Computed values

Compound	Symmetry	Case	Functional	Remark	Result	lab value
BaLa	P-3m1	-	PBEsol	without LO-TO splitting	highest zone-center phonon 99 cm⁻¹	-
InGaTe2	I4/mcm	-	BEEF-vdW	-	volume 32.7 Å³ per atom	-
BaMnP	P4/nmm	-	PBEsol	-	lowest optical phonon at the zone centre (negative if imaginary) 64.17 cm⁻¹	-
orthorhombic Y₂AlN₃	Immm, #71	under biaxial strain of +2.4% in the (010) plane	TASK	-	calculated band gap 1.49 eV	-
orthorhombic TiSnTe₄	P222₁, #17	-	r²SCAN	-	volume 31.5 Å³ per atom	-
tetragonal VRuIr₆	P4/mmm, #123	-	r²SCAN	-	phonon-limited resistivity at 300 K 13.8 μΩ cm	-
monoclinic CdHgZn₂S₄	Cm, #8	at 2 GPa	HSE06	-	lowest optical phonon at the zone centre (negative if imaginary) 30.22 cm⁻¹	-
cubic CsZnSb	F-43m, #216	-	PBEsol	-	formation energy 0.09 eV per atom	-
tetragonal In₂BP₃	I-4m2, #119	-	rev-vdW-DF2	doubtful: the gap is so narrow that the bands may be inverted	electron effective mass 0.26 electron masses	-
RbK2InCl4	P2/m	+0.75% biaxial strain in the (001) plane	r²SCAN	-	lowest optical phonon at the zone centre (negative if imaginary) 20.74 cm⁻¹; mean electronic relative permittivity 2.722; long-wavelength refractive index (mean over directions) 1.650	-
cubic MnIr₃	Pm-3m, #221	-	PBEsol	-	magnetic moment 0.48 μB per atom	-
orthorhombic HfZrAl₂	Amm2, #38	-	LDA	-	formation energy -0.44 eV per atom	-
Cu4AgIn	C2/m	on the lattice of Au4AgIn	HSE06	-	lowest optical phonon at the zone centre (negative if imaginary) 12.77 cm⁻¹	-
tetragonal Ta₂Nb₂Co	I4/mmm, #139	-	r²SCAN	-	lattice constant a 3.209 Å; lattice constant c 15.86 Å; density 12.33 g/cm³; mean distance to the nearest neighbour 2.733 Å; mean distance from Co to its 8 nearest neighbours 2.698 Å	-
Cs2CoS2F	P-3m1	-	LDA	-	hole mass (harmonic mean over directions) 2.274 m_e	-
tetragonal MoPd₄	I4/m, #87	biaxially strained by +3% in the (001) plane, cell otherwise fixed	r²SCAN	-	mean distance to the nearest neighbour 2.755 Å; shortest distance from Pd to its first shell of neighbours 2.754 Å; longest distance from Pd to its first shell of neighbours 2.961 Å	-
Ti2Ag	I4/mmm	-	TM	-	density of states within about 0.2 eV of the Fermi level 0.634 states/eV per atom; mean Fermi velocity 3.442 10⁵ m/s	-
tetragonal Au₂InO₄	I4₁/a, #88	lattice parameters set to Cu₂InO₄ values	r²SCAN	-	mean distance to the nearest neighbour 2.026 Å; mean distance from the Au site to its 4 nearest neighbours 2.007 Å	-
tetragonal BaCo₂Ge₂	I4/mmm, #139	lattice parameters set to CaCo₂Ge₂ values	PBEsol+SOC	-	density of states within about 0.2 eV of the Fermi level 0.588 states/eV per atom	-
tetragonal YVSe₄	I4₁/amd, #141	-	vdW-DF-cx	doubtful: it includes the strain energy of another functional's geometry	formation energy -0.97 eV per atom	-
rhombohedral Mg₂Co₃As	R-3m, #166	-	PBEsol	without LO-TO splitting	highest zone-center phonon 362 cm⁻¹	-
C54 RuAl₂	-	uniaxially strained by +1.5% along [010]	evGW0@r2SCAN	-	calculated band gap 1.08 eV	unstrained RuAl2 (Fddd): band gap 0.3 eV (polycrystal, 95% dense, Arrhenius fit of resistivity above 500 K)
hexagonal SiO₂	P6₃22, #182	uniaxially strained by +0.8% along [0001]	AM05	without LO-TO splitting	highest zone-center phonon 1218 cm⁻¹	unstrained SiO2 (rutile (stishovite), P42/mnm): highest zone-centre phonon 967 cm⁻¹ (Raman scattering)
TiWC	P31m	-	HSE06	-	formation energy -0.55 eV per atom	-